## BaCd2P2 (P-3m1, trigonal), under biaxial strain of -0.8% in the (0001) plane
PBE results
remark: without LO-TO splitting
highest phonon wavenumber at q = 0 (without LO–TO splitting): 246 cm-1
measured: unstrained BaCd2P2 (P-3m1): highest zone-centre phonon 262 cm⁻¹ (powder, Raman)

## boron nitride, two-dimensional (2D) nanosheet, ε_xx = +2.4%, other strain components zero, x ∥ shortest lattice vector
Tersoff (force field) results
remark: without LO-TO splitting
highest phonon wavenumber at q = 0 (without LO–TO splitting): 1618 cm-1

## NaCl-type thorium monosulfide
PBEsol results
remark: without LO-TO splitting
highest phonon wavenumber at q = 0 (without LO–TO splitting): 293 cm-1

## K4O6SbV (P3, trigonal)
PBE results
remark: without LO-TO splitting
highest phonon wavenumber at q = 0 (without LO–TO splitting): 832 cm-1